Computed values

| crystal | space group | system | theory | remark | volume [Å³/atom] | experimental value |
|---|---|---|---|---|---|---|
| Ga$_4$In$_2$SeS$_5$ | Cm, monoclinic | - | SevenNet-l3i5+D3(BJ) (machine-learned potential) | - | 23.8 | - |
| ethanedinitrile (C$_2$N$_2$) | Pbca, orthorhombic | - | PET-OMat-S+D3(BJ) (machine-learned potential) | - | 17.9 | - |
| C$_{12}$H$_{12}$N$_2$S$_2$ | P$\bar{1}$, triclinic | at 3 GPa | PET-OMAD-S+D3(BJ) (machine-learned potential) | - | 8.4 | - |
| CuK$_2$C$_2$O$_6$ | Fdd2, orthorhombic | at 9 GPa | HSE06 | - | 11.9 | CuK2C2O6 (Fdd2) at ambient pressure: volume = 14.11 Å³/atom (diffraction) |
| rocksalt yttrium monosulphide | Fm$\bar{3}$m, cubic | - | AM05 | - | 20.4 | volume = 20.65 Å³/atom (diffraction) |
| Ir7Sn | Fm-3m | +2.4% uniaxial strain along [110] | revTPSS | - | 14.8 | - |
| In$_3$PtLaMg | Pmma, orthorhombic | - | r2SCAN | - | 23.2 | - |
| InMgCl$_5$ | Immm, orthorhombic | - | r2SCAN | - | 27.0 | - |
| 36H-SiC | P3m1 | -0.75% biaxial strain in the (0001) plane | PBEsol | - | 10.2 | unstrained SiC (P3m1): volume = 10.33 Å³/atom (diffraction) |
| IrSeBr | Pmmn, orthorhombic | at 1 GPa | MACE-MPA-0+D3(BJ) (machine-learned potential) | doubtful: it relaxed to a cell whose proportions differ from the given one's by over 8% | 22.3 | - |
| Ge2Sn2TeSSe2 | Cm | - | r2SCAN+rVV10 | - | 26.2 | - |
| C$_{20}$H$_{10}$N$_2$ | P$\bar{1}$, triclinic | at 6 GPa | HSE06+D3(BJ) | - | 8.0 | C20H10N2 (P-1) at ambient pressure: volume = 10.24 Å³/atom (100 K, diffraction) |